Formula, Space group, System, Method, Remark, Result, observed
MnIrPtAu, Pmmm, -, DFT-r2SCAN, not the ground state, density 17.49 g/cm³; mean distance to the nearest neighbour 2.765 Å; lattice constant a 3.877 Å; lattice constant b 3.944 Å; lattice constant c 3.970 Å; mean distance from the Mn site to its 12 nearest neighbours 2.779 Å, -
LaScO3 (lanthanum scandate), P-6m2, -, r²SCAN+D3(BJ), -, volume 18.5 Å³ per atom, LaScO3 (Pnma): volume = 13.31 Å³/atom (diffraction)
YInO3, R3c, -, DFT-r2SCAN, -, formation energy -2.82 eV per atom, -
NaMoCl6, R-3, "+3% uniaxial strain along [0001], other dimensions held", OFR2, -, "density of states within about 0.2 eV of the Fermi level 0.658 states/eV per atom; spin polarisation near the Fermi level 99.98 %; largest spin moment on one atom 0.890 μB; energy relative to the unstrained cell 0.451 meV/atom; uniaxial stress, positive in tension 0.805 GPa", -
HfV2C3, P-3m1, -, DFT-PBEsol, -, volume 9.9 Å³ per atom, -
TaOI2, C2/m, -, HSE06+D3, -, volume 27.5 Å³ per atom, "volume = 26.61 Å³/atom (293 K, diffraction)"
TiWSi4, F222, -, DFT-r2SCAN, -, phonon-limited resistivity at 300 K 25.4 μΩ cm, -
CaPdTe, F-43m, -, QSGW, -, calculated band gap 0.90 eV, -